DFT results

Q: What does AM05 give for a free-standing 2D crystal of HfZrS2Se2?
A: The E_vac − E_VBM is 5.75 eV.

Task: estimate the PBE result for a free-standing 2D crystal of Sn3PbO4 (remark: doubtful).
Answer: E_vac − E_VBM 5.43 eV

Q: What does WC give for a free-standing 2D crystal of ordered As2Se0.5S2.5?
A: The E_vac − E_VBM is 5.92 eV.

Q: What does LDA give for a free-standing 2D crystal of InGa5Te6 in Cm (2L)?
A: The E_vac − E_VBM is 5.16 eV.

Task: estimate the r2SCAN+D4 result for the Si3C (11-20) surface in P3m1 (6.8 Å thick layer).
Answer: E_vac − E_VBM 4.85 eV

Q: What does PBE+D3(BJ) give for a free-standing 2D crystal of CdCl2-type nickel iodide (2L) (remark: not the ground state)?
A: The E_vac − E_VBM is 5.09 eV.

Task: estimate the PBEsol result for the InScO3 (100) surface in C2/m (5.7 Å thick layer).
Answer: E_vac − E_VBM 6.15 eV

Task: estimate the PBEsol+D3 result for the ordered In0.5Ga0.5P (11-20) surface in P3m1 (10.0 Å thick layer).
Answer: E_vac − E_VBM 5.28 eV

Q: What does PBEsol give for a free-standing 2D crystal of GeBiSbTe4?
A: The E_vac − E_VBM is 5.14 eV.

Q: What does PBEsol give for the (100) surface of Si3CGe2 in I-4m2 (7.3 Å film, hydrogen-capped)?
A: The E_vac − E_VBM is 4.06 eV.

Task: estimate the revTPSS result for a free-standing 2D crystal of 2H-tungsten disulfide in P6_3/mmc (thickness 1 layer).
Answer: E_vac − E_VBM 5.74 eV
As measured, WS2 (R3m) has an ionisation energy of 5.74 eV (film, 1 layer).

Q: What does PBEsol give for the ordered Sn0.5Ge0.5Te (110) surface in P4/mmm (6.1 Å thick layer)?
A: The E_vac − E_VBM is 3.96 eV.

Q: What does WC give for the CdHgZnTe3 (010) surface in Imm2 (4.5 Å thick layer)?
A: The E_vac − E_VBM is 5.22 eV.

Task: estimate the LDA result for the hexagonal lanthanum chloride (0001) surface (10.8 Å thick layer).
Answer: E_vac − E_VBM 6.98 eV

Task: estimate the r²SCAN result for the In2GaAlAs4 (010) surface in Cm (4.2 Å thick layer).
Answer: E_vac − E_VBM 5.47 eV

Q: What does HSE03 give for a thin (10-10)-oriented layer of InGaAlAs3 (ca. 7 Å thick, in the ordered crystal's own setting)?
A: The E_vac − E_VBM is 5.18 eV.